First-principles data

Cs3IrF7 in P4/mbm, no. 127
functional: r²SCAN
magnetization: 0.052 T

RbK2AmV2O8 in P-3m1, no. 164
functional: r²SCAN
magnetization: 0.29 T

CrNi3Pt in C2/m, no. 12
functional: r²SCAN
magnetization: 0.41 T
spin polarization P at the Fermi energy: -46 %

UHCl6 in P-1, no. 2
functional: r2SCAN+rVV10
magnetization: 0.056 T

MnTaS4 in P2/m, no. 10
functional: r2SCAN+rVV10
magnetization: 0.38 T
spin polarization P at the Fermi energy: 51 %

CuFeRhO4 in C222_1, no. 20
functional: r2SCAN+U
magnetization: 0.63 T

Ti13Co8Al9 in R3m, no. 160
functional: r²SCAN
magnetization: 0.053 T
spin polarization P at the Fermi energy: -2 %

FePd3 in Pmmn
functional: r²SCAN
magnetization: 0.86 T
spin polarization P at the Fermi energy: -32 %
experiment: FePd3 (Pm-3m): saturation moment per atom = 1.1 μB (magnetic induction)

RbLi4Cu3F12 in Im-3, no. 204
functional: r²SCAN
magnetization: 0.11 T
spin polarization P at the Fermi energy: 100 %

Rb3NbF6 in P-1
functional: r²SCAN
magnetization: 0.12 T

La8Ge5Se in I-4, no. 82
functional: r²SCAN
magnetization: 0.048 T
spin polarization P at the Fermi energy: 37 %

Y2Cr2Co15 in R-3m, no. 166
functional: r²SCAN
magnetization: 1.12 T
spin polarization P at the Fermi energy: -49 %

MnNiZnGa in F-43m, no. 216
functional: r²SCAN
magnetization: 0.91 T
spin polarization P at the Fermi energy: -23 %

Li2NpSnBr8 in P-1, no. 2
functional: r2SCAN+U
magnetization: 0.089 T

Y6IrI10 in P-1, no. 2
functional: r2SCAN+rVV10
magnetization: 0.019 T

NiIrPt6 in I4/mmm, no. 139
functional: r²SCAN
magnetization: 0.22 T
spin polarization P at the Fermi energy: -33 %

VMoCo6 in P-6m2, no. 187
functional: r²SCAN
magnetization: 0.39 T
spin polarization P at the Fermi energy: -29 %

CuIn2Se2S2 in C2
functional: r2SCAN+rVV10
magnetization: 0.038 T
spin polarization P at the Fermi energy: -36 %

CsPu3F10 in C2/m, no. 12
functional: r2SCAN+U
magnetization: 0.77 T

CaMg14Co in Pm, no. 6
functional: r²SCAN
magnetization: 0.051 T
spin polarization P at the Fermi energy: -1 %

Ni5Ir in Cm, no. 8
functional: r²SCAN
magnetization: 0.73 T
spin polarization P at the Fermi energy: -63 %

FrPu2Cl6 in C2/m, no. 12
functional: r2SCAN+U
magnetization: 0.35 T

CoInPaS3 in Cmcm
functional: r²SCAN
magnetization: 0.084 T
spin polarization P at the Fermi energy: -100 %

Ni3O4 in C2/m, no. 12
functional: r2SCAN+U
magnetization: 0.34 T
spin polarization P at the Fermi energy: 100 %

SrEuTcH6 in F-43m
functional: r²SCAN
magnetization: 0.65 T

C14H12CuN6NiO2 in C2/c, no. 15
functional: r2SCAN+rVV10
magnetization: 0.032 T

YNi4Zn in P-6m2, no. 187
functional: r²SCAN
magnetization: 0.034 T
spin polarization P at the Fermi energy: -24 %

RbPtH2Cl8 in P-1, no. 2
functional: r2SCAN+rVV10
magnetization: 0.041 T

PuSb4O12 in Im-3, no. 204
functional: r2SCAN+U
magnetization: 0.21 T

Zr2Cr3Si in Cmcm, no. 63
functional: r²SCAN
magnetization: 0.30 T
spin polarization P at the Fermi energy: -17 %

EuRhO3 in Pnma, no. 62
functional: r²SCAN
magnetization: 1.18 T

FePd3Pt2 in P2_1/m, no. 11
functional: r²SCAN
magnetization: 0.66 T
spin polarization P at the Fermi energy: -45 %